First-principles data

We ran PBEsol on tetragonal GeTiO4 in P-4m2 and found that its cell volume per atom is 10 Å3/atom. When orthorhombic PdS2 (palladium sulfide) in Pbca (-0.8% biaxial strain parallel to (001)) is calculated with PBE+D3(BJ), the cell volume per atom is 18 Å3/atom. In the lab, unstrained PdS2 (Pbca) shows a volume of 18.99 Å³/atom (diffraction). We ran PBE on fluorite-type SrCl2 and found that its ε_s is 8. When it is measured, the static permittivity is 9.2 (fluorite, 298 K). When Sn3PtS8 in R-3m (-0.8% biaxial strain in the (0001) plane) is calculated with PET-OMAD-S (machine-learned potential), the lowest zone-center optical phonon frequency (negative if imaginary) is 58.34 cm⁻¹.